{"formula": "Fe4Co3", "sg": "R-3m", "case": "at 2.5 GPa", "xc": "PBE", "average volume per atom [Å³ per atom]": 11.3}
{"formula": "Sn3SiO8", "sg": "R-3", "xc": "PBE", "remark": "doubtful", "mean electronic dielectric constant ε_∞": 5.618, "directionally averaged long-wavelength refractive index": 2.370}
{"formula": "GaAlP2", "sg": "P3m1", "case": "at 2 GPa", "xc": "PBE", "average volume per atom [Å³ per atom]": 20.4}
{"formula": "ZrTaVSi6", "sg": "P2", "xc": "PW91", "mean density of states in a window of roughly ±0.2 eV centred on E_F [states/eV per atom]": 0.270}
{"formula": "Sn2GeTe3", "sg": "P-3m1", "case": "+2% equibiaxial strain in (0001), other strain components zero", "xc": "MACE-MPA-0 (machine-learned potential)", "strain energy per atom [meV per atom]": 6.536, "average in-plane stress (tensile positive) [GPa]": 1.647}
{"formula": "Ga8P3As5", "sg": "Amm2", "xc": "HSE06@PBE", "calculated bandgap [eV]": 1.72}
{"formula": "Li3Zn", "sg": "Fm-3m", "xc": "PET-OMat-S (machine-learned potential)", "remark": "without LO-TO splitting", "highest phonon wavenumber at q = 0 (without LO–TO splitting) [cm⁻¹]": 371}
{"formula": "Mn2FeCo", "sg": "Pmmm", "case": "+1.5% isotropic strain within the (001) plane", "xc": "LDA", "average volume per atom [Å³ per atom]": 10.6}
{"formula": "TaNbP2", "sg": "Imm2", "case": "+1.5% equibiaxial strain in (001), other strain components zero", "xc": "r2SCAN", "calculated bandgap [eV]": 0.00}
{"formula": "Rb2TaNbS6", "sg": "Fm-3m", "xc": "revPBE", "remark": "doubtful: it includes the strain energy of another functional's geometry", "formation energy per atom [eV per atom]": -0.90}
{"formula": "ZrNbCN", "sg": "R3m", "case": "uniaxially strained by +3% along [11-20]", "xc": "PET-MAD-S 1.6 (machine-learned potential)", "strain energy per atom [meV per atom]": 10.87, "σ (uniaxial, tension positive) [GPa]": 9.944}
{"formula": "Rb2V3O8", "sg": "P4bm", "xc": "PBE+U", "average volume per atom [Å³ per atom]": 18.3}
{"formula": "NaCl-type SnSe", "xc": "LDA", "bulk modulus [GPa]": 60, "experiment": "SnSe (GeS-type orthorhombic (Phase I), Pnma): bulk modulus 39.8 GPa (powder, 300 K, EOS fit to synchrotron XRD P-V data)"}
{"formula": "Ag2InGaS4", "sg": "Ama2", "xc": "PBE", "average volume per atom [Å³ per atom]": 23.9}
{"formula": "InAlSb2", "sg": "Pmn21", "case": "-1.5% isotropic strain within the (100) plane", "xc": "PBEsol", "average volume per atom [Å³ per atom]": 31.2}
{"formula": "Li3Bi", "sg": "P63/mmc", "xc": "PET-OMat-S (machine-learned potential)", "average volume per atom [Å³ per atom]": 21.2}
{"formula": "As2P5Br3", "sg": "Cm", "xc": "r2SCAN+rVV10", "remark": "doubtful", "mean density of states in a window of roughly ±0.2 eV centred on E_F [states/eV per atom]": 0.258}
{"formula": "WGe2SiO8", "sg": "C2", "xc": "PBEsol", "formation energy per atom [eV per atom]": -1.88}
{"formula": "WS2", "case": "sheet", "xc": "HSE06@PBE", "calculated bandgap [eV]": 2.44}
{"formula": "Fe3NiB2", "sg": "Cmcm", "case": "+1% biaxial strain in the (001) plane", "xc": "PET-OMat-S (machine-learned potential)", "average volume per atom [Å³ per atom]": 9.1}
{"formula": "GeC", "sg": "Pm", "case": "uniaxially strained by +0.5% along [100]", "xc": "PET-OMat-S (machine-learned potential)", "average volume per atom [Å³ per atom]": 12.7}
{"formula": "GeSiO4", "sg": "I-4", "case": "+2.4% isotropic strain within the (110) plane", "xc": "rigid-ion Morse (force field)", "remark": "doubtful", "average volume per atom [Å³ per atom]": 19.1}
{"formula": "Sn2Ge2STe3", "sg": "Cm", "case": "-2% biaxial strain in the (010) plane", "xc": "PET-MAD-S 1.6 (machine-learned potential)", "strain energy per atom [meV per atom]": 4.580, "average in-plane stress (tensile positive) [GPa]": -1.340}
{"formula": "LiAuF6", "sg": "R-3", "case": "-0.8% isotropic strain within the (0001) plane", "xc": "PBEsol", "average volume per atom [Å³ per atom]": 12.5}
{"formula": "ThAu", "sg": "Cmcm", "xc": "PBEsol", "formation energy per atom [eV per atom]": -0.62}
{"formula": "Hf2ZrO6", "sg": "P-3m1", "case": "at 15 GPa", "xc": "PBE", "calculated bandgap [eV]": 3.66}
{"formula": "YGa2N3", "sg": "Cm", "case": "at 7.5 GPa", "xc": "PBEsol", "average volume per atom [Å³ per atom]": 12.7}
{"formula": "CdI2-type HfS2", "xc": "r2SCAN+rVV10", "remark": "doubtful: it includes the strain energy of another functional's geometry", "formation energy per atom [eV per atom]": -1.88}
{"formula": "Zn5S3SeTe", "sg": "C222", "xc": "Stillinger-Weber (force field)", "polycrystalline shear modulus in the Voigt-Reuss-Hill approximation [GPa]": 28.34, "Young's modulus E in the Hill approximation [GPa]": 76.10, "highest Gamma-point phonon wavenumber of the calculated cell [cm⁻¹]": 451.8, "relative energy E_rel (reference: Imm2 ordering) [meV per atom]": 0.898}
{"formula": "TaMoS4", "sg": "P-6m2", "xc": "LDA", "remark": "doubtful: it includes the strain energy of another functional's geometry", "formation energy per atom [eV per atom]": -1.14}
{"formula": "La3Al", "sg": "Pm-3m", "xc": "LDA", "mean density of states in a window of roughly ±0.2 eV centred on E_F [states/eV per atom]": 1.240}
{"formula": "GeSc2Se2Te2", "sg": "I-4m2", "case": "-1.2% biaxial strain in the (001) plane", "xc": "PBE", "average volume per atom [Å³ per atom]": 25.9}